According to GGA-PBE, ZrSiC2 (P3m1, No. 156) has a formation energy of -0.1 eV per atom.

According to GGA-PBEsol, Co8Mo3Ti (P-4m2, No. 115) (-1% biaxial strain in the (001) plane) has a lattice constant a of 4.577 Å, a lattice constant c of 6.590 Å, a density of 9.708 g/cm³, a mean distance to the nearest neighbour of 2.414 Å, a shortest distance from Co to its first shell of neighbours of 2.282 Å and a longest distance from Co to its first shell of neighbours of 2.319 Å.

At the r²SCAN level, spinel nickel germanate (+1.5% biaxial strain in the (001) plane) shows a volume of 10 Å³ per atom.

At the rev-vdW-DF2 level, MoWSe4 (P-6m2, No. 187) (+1.6% biaxial strain in the (0001) plane) shows a lowest optical phonon at the zone centre (negative if imaginary) of 23.98 cm⁻¹.

At the PET-OMAD-S (machine-learned potential) level, NbSiC2 (P3m1, No. 156) shows a formation energy of 0.0 eV per atom.

At the GGA-PBEsol level, antiperovskite AlLa3C (+2.4% shear strain between [110] and [001]) shows a mean distance to the nearest neighbour of 2.774 Å, a shortest distance from C to its first shell of neighbours of 2.567 Å and a longest distance from C to its first shell of neighbours of 2.568 Å.

At the GGA-PBE level, FeRuBi2O6 (R3, No. 146) shows a volume of 13 Å³ per atom.

At the revTPSS level, L12 GaPt3 shows a volume of 15 Å³ per atom. Experimentally, GaPt3 (P4/mbm) has a volume of 14.76 Å³/atom (diffraction).

At the WC level, iridium monosilicide (P213, No. 198) (-0.5% uniaxial strain along [001]) shows a calculated band gap of 0.0 eV.

At the PET-OMat-S (machine-learned potential) level, Pt2SnHfS8 (C2/m, No. 12) (remark: without LO-TO splitting) shows a highest zone-center phonon frequency of 333 cm⁻¹.

At the WC level, MoPtS4 (P2/m, No. 10) (at 0.5 GPa) shows a density of states within about 0.2 eV of the Fermi level of 0.562 states/eV per atom.

At the GGA-PBE level, AlIn5P2Sb4 (P3m1, No. 156) shows a density of 4.992 g/cm³, a mean distance to the nearest neighbour of 2.686 Å, a lattice constant a of 4.477 Å, a lattice constant c of 22.04 Å and a mean distance from the P site to its 4 nearest neighbours of 2.621 Å.

According to SevenNet-l3i5+D3(BJ) (machine-learned potential), B3 zinc(II) oxide has a shear modulus (Hill average) of 37.11 GPa, a Young's modulus (Hill average) of 102.5 GPa, an energy relative to the P42/mnm structure of -30.82 meV/atom, a Poisson's ratio (Hill average) of 0.380, a longitudinal speed of sound in a polycrystal of 5.870 km/s and a transverse speed of sound in a polycrystal of 2.581 km/s. In experiments on ZnO (P63mc), the Young's modulus is 123 GPa (298 K, isotropic average from single-crystal elastic constants), the Poisson's ratio is 0.358 (single crystal), the longitudinal speed of sound is 6.4 km/s (300 K) and the transverse speed of sound is 2.86 km/s (298 K). In experiments on ZnO (hexagonal, P63mc), the shear modulus is 45 GPa (293 K, polycrystal average from single-crystal data).

At the GGA-PBE level, corundum vanadium(III) oxide (R-3c, No. 167) (at 2 GPa) shows a largest spin moment on one atom of 1.048 μB. Experiment gives V2O3 (R-3c) at ambient pressure an ordered moment of 1.2 μB (for V).

At the GGA-PBE level, Ho5Co2Hg2In2 (Pbam) shows a volume of 23 Å³ per atom.

According to GGA-PBEsol, CeRhAg2In3 (P-4m2) has a density of states within about 0.2 eV of the Fermi level of 1.342 states/eV per atom, a spin polarisation near the Fermi level of 47.64 % and a largest spin moment on one atom of 0.616 μB.

At the Vashishta (force field) level, SiO2 (P6222) (-1.5% biaxial strain in the (10-10) plane) shows a lowest optical phonon at the zone centre (negative if imaginary) of -112.7 cm⁻¹.

At the GGA-PBEsol level, CoAg2Cu2 (R3m) (+1.5% biaxial strain in the (0001) plane) shows a lattice constant a of 2.725 Å, a lattice constant c of 31.95 Å, a density of 9.744 g/cm³, a mean distance to the nearest neighbour of 2.600 Å, a shortest distance from Cu to its first shell of neighbours of 2.470 Å and a longest distance from Cu to its first shell of neighbours of 2.725 Å.

At the PET-OMAD-S (machine-learned potential) level, 2H-copper indium oxide (P63/mmc, No. 194) (+1.2% shear strain between [11-20] and [0001]) shows a lowest optical phonon at the zone centre (negative if imaginary) of 28.77 cm⁻¹.

According to rSCAN, TaLi5O5 (C2/m, No. 12) (+1.6% uniaxial strain along [100]) has a volume of 10 Å³ per atom.

At the GGA-PBEsol level, Ni5Fe2Cu3 (P4/mmm, No. 123) shows a density of states within about 0.2 eV of the Fermi level of 1.049 states/eV per atom, a spin polarisation near the Fermi level of -56.99 % and a largest spin moment on one atom of 2.847 μB.

According to MACE-MPA-0 (machine-learned potential), Rh2O3(II)-type gallium(III) oxide has a bulk modulus of 201 GPa. As measured, Ga2O3 (C2/m) has a bulk modulus of 182.6 GPa (single crystal, resonant ultrasound spectroscopy).

At the HSE06@PBE level, Al4Ga3PAs6 (Cm, No. 8) (-1% biaxial strain in the (100) plane) shows a calculated smallest direct gap of 2.006 eV.

At the PBEsol0 level, AlGaBN3 (P3m1, No. 156) shows a calculated smallest direct gap of 5.278 eV.